DFT results

At the PET-OMAD-S (machine-learned potential) level, C1 Hf2 N3 Zr2 (R3m) shows a volume of 11.8 Å³/atom.
At the DFT-PBEsol level, beta-tin nitride shows a volume of 16.6 Å³/atom.
According to DFT (LDA), Ag1 Co1 (P-6m2) has a volume of 13.3 Å³/atom.
When BP (F-43m) is measured, the volume is 11.68 Å³/atom (diffraction). At the DFT-PBEsol level, wurtzite boron phosphide shows a volume of 11.5 Å³/atom.
According to GFN1-xTB (tight binding), ordered W0.5Mo0.5S2 (P-6m2) (remark: doubtful: it relaxed to a cell whose proportions differ from the given one's by over 8%) has a volume of 17.3 Å³/atom.
In the lab, As1 Te1 Ti1 (Immm) shows a volume of 20.00 Å³/atom (153 K, diffraction). According to DFT-PBEsol, As1 Te1 Ti1 (Immm) has a volume of 19.5 Å³/atom.
According to DFT (LDA), InAlPAs (P3m1) has a volume of 23.6 Å³/atom.
According to MACE-MPA-0+D3(BJ) (machine-learned potential), HgSbS3 (P-1) has a volume of 25.2 Å³/atom.